{"formula": "B2 MgY", "sg": "Pm-3m", "xc": "DFT-r2SCAN", "average volume per atom [Å^3/atom]": 27.8, "measured": "volume 27.65 Å³/atom (diffraction)"}
{"formula": "AlCu intermetallic", "sg": "Pmmn", "case": "using the PtCu cell parameters", "xc": "DFT-PBEsol", "near-Fermi-level density of states (DOS, window half-width ≈ 0.2 eV) [states/eV per atom]": 0.257, "⟨v_F⟩ [10⁵ m/s]": 9.031, "free-carrier plasma energy averaged over all directions [eV]": 6.990, "product of resistivity and electron mean free path, averaged over directions [10⁻¹⁶ Ω m²]": 10.27}
{"formula": "AlAsBN", "sg": "R3m", "case": "biaxially strained by -1% in the (0001) plane", "xc": "revPBE", "elastic strain energy [meV/atom]": 3.096, "mean biaxial stress (tension positive) [GPa]": -3.850}
{"formula": "B4 magnesium selenide", "case": "at a pressure of 4.5 GPa", "xc": "DFT-PBEsol", "volumetric strain [%]": -7.673}
{"formula": "B1 rubidium chloride", "xc": "HSE06@PBE", "calculated lowest direct band-gap energy E_dir [eV]": 6.337, "measured": "band gap 8.2 eV (rocksalt, 80 K, direct, Γ15(3/2)-Γ1 interband threshold, optical absorption)"}
{"formula": "beta-cristobalite silica", "sg": "I-42d", "case": "at a pressure of 4 GPa", "xc": "DFT-PBEsol", "remark": "without LO-TO splitting", "ω_max(Γ) [cm-1]": 1059, "measured": "SiO2 (rutile (stishovite), P42/mnm) at ambient pressure: highest zone-centre phonon 967 cm⁻¹ (Raman scattering)"}
{"formula": "CaC2-type lutetium dicarbide", "sg": "I4/mmm", "xc": "DFT-PBEsol", "near-Fermi-level density of states (DOS, window half-width ≈ 0.2 eV) [states/eV per atom]": 0.230, "⟨v_F⟩ [10⁵ m/s]": 10.27, "free-carrier plasma energy averaged over all directions [eV]": 7.492, "intraband plasma frequency ω_p (E ∥ ab) [eV]": 7.093, "c-axis unscreened plasma energy [eV]": 8.234, "product of resistivity and electron mean free path, averaged over directions [10⁻¹⁶ Ω m²]": 9.588}
{"formula": "B1 lanthanum monotelluride", "case": "biaxially strained by -4.5% in the (111) plane", "xc": "DFT-PBE", "remark": "without LO-TO splitting", "ω_max(Γ) [cm-1]": 153}
{"formula": "CGeTi2 MAX phase", "sg": "P63/mmc", "case": "biaxially strained by +1% in the (0001) plane", "xc": "DFT-PBEsol", "ε_⊥ (normal to the (0001) plane) [%]": -0.655}
{"formula": "rock-salt SrS", "sg": "Fm-3m", "case": "+0.75% biaxial strain in the (001) plane", "xc": "GW (G0W0@PBE)", "calculated lowest direct band-gap energy E_dir [eV]": 4.422, "measured": "unstrained SrS (NaCl type, Fm-3m): smallest direct gap 4.83 eV (single crystal, 2 K, direct gap at X point)"}
{"formula": "YAg2Al intermetallic", "sg": "Fm-3m", "xc": "DFT (LDA)", "average volume per atom [Å^3/atom]": 18.5}
{"formula": "rock-salt LiCl", "sg": "Fm-3m", "case": "-3% biaxial strain in the (110) plane", "xc": "GW (G0W0@PBE)", "calculated bandgap energy [eV]": 8.98, "measured": "unstrained LiCl (rock salt, Fm-3m): band gap 9.4 eV (mostly low-temperature values)"}